Computed values

With r2SCAN, we obtain for CrNiAl2 (P4/mmm, #123) a bulk elastic modulus of 124 GPa.

With r2SCAN+rVV10, we obtain for CsSiCl3 (R3m, #160) a formation energy of -1.52 eV/atom.

Measurements on NaNbO3 (Pbcm) find a volume of 11.92 Å³/atom (diffraction). With r2SCAN, we obtain for NaNbO3 (R3m, #160) an atomic volume of 12.5 Å³ per atom.

With r2SCAN, we obtain for Ag3PO4 (P-43n) a net magnetic moment μ of 0.00 μB/atom.

Calculations on RhVO4 (Pnc2) with r2SCAN+U yield a density ρ of 6.00 g/cm3 and a decomposition energy (negative if stable) of 10 meV per atom.

Calculations on ScAl3O6 (R3, #146) with r2SCAN yield a formation energy of -3.39 eV/atom.

With r2SCAN, we obtain for the (011) facet of RbKCdSn (Pmmn, #59) a surface energy γ of 0.27 J m-2.

Calculations on MgZn2O3 (P63mc) with r2SCAN yield a modulus of elasticity in shear of 45 GPa and a Young's modulus of 122 GPa.

With r2SCAN+rVV10, we obtain for the (110) facet of ordered TlGa0.5Al0.5Te2 (I-42m, #121) an ionisation energy of 4.61 eV.

With PBEsol, quasi-harmonic to first order, we obtain for Ca2Al3O6 (I-43m) a mean linear thermal expansivity at 300 K calculated with the PBEsol functional of 4.2 ppm/°C, an average α_L (PBEsol, 300–1000 K) of 5.9 ppm/°C, a Grüneisen γ (PBEsol, 300 K) of 0.33 and a thermal pressure coefficient αK_T at 300 K (PBEsol) of 0.59 MPa/K.

With r2SCAN, we obtain for Ba2Ru3O9 (I23) an atomic volume of 14.8 Å³ per atom.

With r2SCAN, with independent particles, we obtain for Ti3W2ReSi12 (C222, #21) (gap: HSE06, wavelength: 365, period: 100, width: 30, height: 135) a film RI at 365 nm of 4.02 and a film extinction coefficient at 365 nm of 2.45.

With r2SCAN, we obtain for Hg2ZnTe3 (Cc, #9) a formation energy of -0.32 eV/atom.

With r2SCAN, we obtain for CoNi4Si10 (I4/m, #87) a bulk elastic modulus of 173 GPa.

With r2SCANh, we obtain for HgTi2O5 (P-1) a theoretical E_g (direct) of 4.40 eV, a theoretical SOC-corrected band gap of 4.34 eV, a density ρ of 4.08 g/cm3 and a decomposition energy (negative if stable) of 72 meV per atom.

Calculations on Pt2Be2Zn (Immm, #71) (ISPIN = 1) with r2SCAN yield a theoretical E_g of 0.00 eV.

Calculations on WRu3 (P6_3/mmc, #194) with r2SCAN yield a bulk elastic modulus of 335 GPa.

Calculations on CdGa20P20S (P3, #143) with r2SCANh yield a formation energy of -0.54 eV/atom.

Calculations on Ti7O8N3 (C2/m, #12) with r2SCAN yield a density ρ of 4.34 g/cm3, a decomposition energy (negative if stable) of 57 meV per atom, a cohesive energy (E_coh) of 6.69 eV/atom and a density of states at the Fermi energy of 0.24 per eV per atom.

With r2SCAN, we obtain for Re3CoO (P-3m1, #164) an atomic volume of 13.2 Å³ per atom.

Experiment gives CaB2O4 (Pbcn) a formation enthalpy of -2031 kJ/mol (orthorhombic). With HSE06, we obtain for CaB2O4 (Pbcn) a formation energy of -2.81 eV/atom.

Calculations on PbBi6O12 (P-1, #2) with r2SCAN yield an atomic volume of 16.0 Å³ per atom.

Calculations on CaMg2Pd (Cmcm) with r2SCAN yield a modulus of elasticity in shear of 19 GPa and a Young's modulus of 51 GPa.

With r2SCAN+rVV10, we obtain for HgTiSe2 (P-3m1, #164) a modulus of elasticity in shear of 9 GPa and a Young's modulus of 25 GPa.